First-principles data

At the GGA-PBEsol level, PdSe2 (Pa-3) shows an electronic density of states near the Fermi level (within about 0.4 eV) of 0.561 states/eV per atom, a Hill-averaged shear modulus G_H of 22.97 GPa, an E_Hill of 63.80 GPa, a single-crystal elastic constant C11 of 119.8 GPa, a single-crystal elastic constant C12 of 83.24 GPa and a single-crystal elastic constant C44 of 26.74 GPa.

At the r²SCAN level, WNbCSi (R3m) (+1.2% equibiaxial strain in (0001)) shows a cell length a of 3.167 angstrom, a lattice parameter c of 18.98 angstrom, a theoretical density of 9.572 g/cc, a mean nearest-neighbour distance of 2.274 angstrom, a minimum first-shell distance around Si of 2.661 angstrom and a longest Si–X distance (X = first-shell neighbor) of 3.167 angstrom.

At the LDA level, tetragonal BTO (-1.5% equibiaxial strain in (100)) shows an atomic volume of 12.0 Å³/atom. As measured, unstrained BaTiO3 (P4mm) has a volume of 12.81 Å³/atom (298 K, diffraction).

At the GGA-PBEsol level, 4H-silicon carbide (P63mc) (+1.5% equibiaxial strain in (0001)) shows an out-of-plane strain ε_⊥ for the (0001) orientation of -0.304 %.

According to GGA-PBEsol, Ga3AlIn2N6 (P31m) (+3% uniaxial strain along [1-100], other dimensions held) has a calculated lowest direct bandgap of 1.048 eV.

According to PET-MAD-S 1.6+D3(BJ) (machine-learned potential), Zr2Br3Cl5 (P1) (-1% equibiaxial strain in (001)) has a ΔE vs. the undeformed cell of 0.581 meV atom⁻¹ and an average in-plane stress (σ_xx + σ_yy)/2 (tensile > 0) of -0.317 GPa.

At the GGA-PBE level, TiSiC2 (P3m1) shows a cell length a of 3.197 angstrom, a lattice parameter c of 16.01 angstrom, a theoretical density of 3.514 g/cc and a mean nearest-neighbour distance of 1.949 angstrom.

According to GGA-PBE, SiGe (Cm) (+1.6% equibiaxial strain in (010)) has a cell length a of 13.37 angstrom, a b-axis length of 3.943 angstrom, a lattice parameter c of 5.700 angstrom, a theoretical density of 3.691 g/cc, a mean nearest-neighbour distance of 2.427 angstrom and a minimum first-shell distance around Si of 2.397 angstrom.

According to PET-OMAD-S (machine-learned potential), Cd2SSe (P3m1) has an atomic volume of 26.4 Å³/atom.

At the PET-MAD-S 1.6 (machine-learned potential) level, ZnSn5Se6 (Cmm2) shows a formation energy from the elements of -0.31 eV per atom.

According to TASK, zinc-blende gallium(III) arsenide (+2% (110) biaxial strain, out-of-plane dimension fixed) has an electron band mass of 0.06 m_e. Measurements on unstrained GaAs (F-43m) find an electron mass of 0.068 m_e (Γ valley).

At the GGA-PBE level, Ge3Si3N8 (P-6) (-1.5% biaxial strain in the (0001) plane) shows a cell length a of 7.768 angstrom, a lattice parameter c of 3.034 angstrom, a theoretical density of 4.338 g/cc, a mean nearest-neighbour distance of 1.763 angstrom, a minimum first-shell distance around N of 1.727 angstrom and a longest N–X distance (X = first-shell neighbor) of 1.852 angstrom.

According to LDA (VWN)+U, rutile cobalt fluoride has a total magnetic moment per atom of 1.00 μB per atom.

At the optB88-vdW level, Li5AgO2S (P4/mmm) (uniaxial strain ε = +0.75% along [100]) shows a ΔE vs. the undeformed cell of 0.194 meV atom⁻¹ and a uniaxial tensile stress (negative in compression) of 0.609 GPa.

According to GGA-PBEsol, Ni4AlAs3 (P-3m1) (P-3m1 order with 25% unlike pairs) has a calculated energy band gap of 0.00 eV.

At the GGA-PBE level, a 2D sheet of Mo3S5Te shows an electron band mass of 0.50 m_e.